First-principles data

formula; space group; method; bulk elastic modulus [GPa]; experiment
L12 MnPd3; Pm-3m; SevenNet-0 (machine-learned potential); 92; -
Cd1 O4 Sc2; Fd-3m; MACE-MPA-0+D3(BJ) (machine-learned potential); 144; -
Au1 Pt1; P-6m2; EAM (force field); 210; -
Nb1 P1; Fm-3m; r2SCAN meta-GGA; 177; Nb1 P1 (I41md): bulk modulus 207 GPa (synchrotron XRD in a diamond anvil cell)
Co1 Ge2 Pd3 Si2; Pm; MACE-MPA-0 (machine-learned potential); 138; -
Cd3 Co1 S4; Amm2; PET-OMat-S (machine-learned potential); 57; -
ordered ZnSe0.75Te0.25; Cm; PET-OMAD-S (machine-learned potential); 58; -
Cd1 O3 Sn1; C2/m; MACE-MPA-0 (machine-learned potential); 95; Cd1 O3 Sn1 (phase not stated): bulk modulus 185 GPa
PdIn; Pm-3m; MACE-MPA-0 (machine-learned potential); 105; -
WZ InP; -; GFN1-xTB (tight binding); 68; InP (cubic, F-43m): bulk modulus 71 GPa
Co1 Fe1 Pt1; P3m1; EAM (force field); 177; -
Cd2 Hg1 Se1 Te2; I-4m2; DFT (PBEsol); 45; -